trigonal Li2AgF3 (P-3m1)
functional: LDA
computed smallest direct gap: 2.364 eV

tetragonal SnGe3 (P-4m2)
functional: HSEsol
computed band gap: 0.00 eV

chalcopyrite cadmium silicon diarsenide, uniaxial strain ∥ [001]: +2%, transverse dimensions constant
functional: TASK
computed smallest direct gap: 1.633 eV
experiment: unstrained CdSiAs2 (I-42d): band gap 1.55 eV

trigonal Hg2SSe (P3m1)
functional: r2SCANh
computed smallest direct gap: 0.196 eV